Simulation summary

Ac₂ZnO₄ [I4/mmm], -0.5% (001) biaxial strain by MACE-MPA-0+D3(BJ) (machine-learned potential) => atomic volume 14.3 Å3/atom
TiZrCN [P4mm] by optB86b-vdW => atomic volume 11.3 Å3/atom
Cd₄Pb₄S₇Se [P3m1] by MACE-MPA-0 (machine-learned potential) => atomic volume 31.4 Å3/atom
AlAuTi [P6₃/mmc], -1.5% (101̄0) biaxial strain by EAM (force field) => atomic volume 17.6 Å3/atom
InFeRuNb [F4̄3m] by MACE-MPA-0 (machine-learned potential) => atomic volume 15.6 Å3/atom
NbSn₂TiSe₈ [P3m1] by r2SCAN+D3(BJ) => atomic volume 24.2 Å3/atom
CdZnCu₄Si₂S₄Se₄ [P1], under uniaxial strain of -0.5% in the [010] direction by MACE-MPA-0 (machine-learned potential) => atomic volume 20.7 Å3/atom
PdCoNi2B4 [Pm] by PBEsol => atomic volume 8.4 Å3/atom
CoSr₂Ge [R3m], under uniaxial strain of -1% in the [0001] direction by PBEsol+SOC => atomic volume 29.5 Å3/atom
MoGd₂O₆ [I4̄2m], at 4 GPa by PBEsol => atomic volume 14.1 Å3/atom
gamma-manganese(II) sulfide [P6₃mc] by PBEsol (remark: not the ground state) => atomic volume 21.2 Å3/atom [expt.: MnS (F-43m): volume 21.95 Å³/atom (diffraction)]
CrVTi₃N₅ [R3m], -1% (0001) biaxial strain by HSE06 (remark: doubtful) => atomic volume 9.1 Å3/atom
Rh₄Ti₄As₃P [Pm] by PET-OMat-S (machine-learned potential) => atomic volume 14.9 Å3/atom
Ge₂N₂O [Imm2], -1% (100) biaxial strain by MACE-MPA-0 (machine-learned potential) => atomic volume 13.9 Å3/atom [expt.: unstrained Ge2N2O (Cmc21): volume 13.68 Å³/atom (diffraction)]
RhRu₅ [C2/m], +2.4% (001) biaxial strain by SevenNet-0 (machine-learned potential) => atomic volume 14.2 Å3/atom
corundum-type gallium(III) oxide, +1.2% (101̄0) biaxial strain by PBEsol => atomic volume 9.9 Å3/atom [expt.: unstrained Ga2O3 (C2/m): volume 10.44 Å³/atom (273 K, diffraction)]
BaSr5Au4Zn4As8 [C2/m], at 2 GPa by SevenNet-0 (machine-learned potential) => atomic volume 24.2 Å3/atom
Hg₂Cd₅Se₂Te₅ [R3m] by Stillinger-Weber (force field) => atomic volume 32.1 Å3/atom
In3GaBSb5 [R3m], -2% uniaxial strain along [0001] by PET-MAD-S 1.6 (machine-learned potential) => atomic volume 30.0 Å3/atom
TaTiSi4 [P2/c] by HSE06 => atomic volume 14.1 Å3/atom
C₂₂H₁₈N₄O₆S₂ [P2₁/c], under uniaxial strain of +1.5% in the [100] direction by r2SCAN+D3(BJ) => atomic volume 9.8 Å3/atom [expt.: unstrained C22H18N4O6S2 (P21/c): volume 9.99 Å³/atom (123 K, diffraction)]
BiSbOSe2 [Cmc21] by PBEsol => atomic volume 22.9 Å3/atom
PtIrCu2Al2 [Fmm2] by PBEsol => atomic volume 14.1 Å3/atom
Al₄CuLaGe₂ [R3̄m] by BEEF-vdW => atomic volume 20.3 Å3/atom
cadmium diarsenide [I4₁22], +2% (110) biaxial strain by r2SCAN => atomic volume 26.2 Å3/atom
tungsten diselenide [P6̄m2], at 0.5 GPa by rev-vdW-DF2 => atomic volume 21.0 Å3/atom [expt.: WSe2 (P63/mmc) at ambient pressure: volume 20.15 Å³/atom (diffraction)]
Pd2Se [P63/mmc] by PET-MAD-S 1.6 (machine-learned potential) => atomic volume 17.4 Å3/atom
TaAuLi₂Se₂S₂ [Fmm2] by PBEsol => atomic volume 22.7 Å3/atom
C₂₂H₁₂N₂O₂S [P1̄], at 3 GPa by rVV10 => atomic volume 8.7 Å3/atom [expt.: C22H12N2O2S (P-1) at ambient pressure: volume 10.21 Å³/atom (173 K, diffraction)]
lead metavanadate [P3̄1m] by HSE06 => atomic volume 12.7 Å3/atom
lanthanum orthoferrite [R3̄c] by CHGNet 0.3.0 (machine-learned potential) => atomic volume 12.5 Å3/atom [expt.: LaFeO3 (Pnma): volume 12.11 Å³/atom (diffraction)]
MgMoNbC [P3̄m1] by PET-OMAD-S (machine-learned potential) => atomic volume 14.8 Å3/atom